Zr2Ti3N5 in R-3m, -1% biaxial strain parallel to (0001) / DFT (PBE) / volume 10.5 Å³/atom
Ag2PdO2 in Immm, +2.25% shear strain between [010] and [001] / DFT (PBEsol) / energy relative to the unstrained cell -0.045 meV/atom / shear stress -0.026 GPa
AlBAs2 in R3m / DFT (LDA) / shear modulus (Hill average) 61.68 GPa / Young's modulus (Hill average) 151.9 GPa / elastic constant C11 172.7 GPa / elastic constant C12 44.61 GPa / elastic constant C13 46.48 GPa
SrTiO3 in P63/mmc / DFT (PBE) / hole mass (harmonic mean over directions) 1.436 m_e
Si, 2D sheet / revPBE+D3(BJ) / work function 4.52 eV
Co2IrNiAs2 in P-62m, -1% biaxial strain parallel to (0001) / DFT (PBE) / volume 13.2 Å³/atom
InGaPSb in Pmm2 / PW91 / volume 28.6 Å³/atom
InAl3P4 in Pm, pressurized to 1 GPa / GLLB-SC / mean electron effective mass 0.33 m_e
Ni5Ga3 in Cmmm / WC / volume 11.6 Å³/atom; vs expt.: volume = 11.92 Å³/atom (diffraction)
RuCoNi2B4 in Pm / DFT (PBEsol) / density of states within about 0.2 eV of the Fermi level 0.403 states/eV per atom
thortveitite-type Cd2V2O7 / hybrid DFT (HSE06) / computed band gap 3.91 eV
RbScNiN2 in P-4m2 / DFT (PBEsol) / volume 18.0 Å³/atom
CoNiSb6 in C2/m, +2% biaxial strain parallel to (001) / DFT (PBE) / lattice constant a 13.21 Å / lattice constant b 9.362 Å / lattice constant c 9.207 Å / density 7.099 g/cm³ / mean distance to the nearest neighbour 2.570 Å / shortest distance from Sb to its first shell of neighbours 2.545 Å
GeSiN2O in Cm, -2.25% biaxial strain parallel to (001) / DFT (PBE) (remark: doubtful) / energy relative to the unstrained cell 12.10 meV/atom
SiO2 in P1 / HSE06@PBE / computed smallest direct gap 7.543 eV; vs expt.: SiO2 (P42/mnm): optical gap = 8.75 eV (single crystal, 290 K, optical absorption threshold)
GeSi5N8 in I-4, +1.5% biaxial strain parallel to (100) / HSE06@PBE / computed smallest direct gap 5.275 eV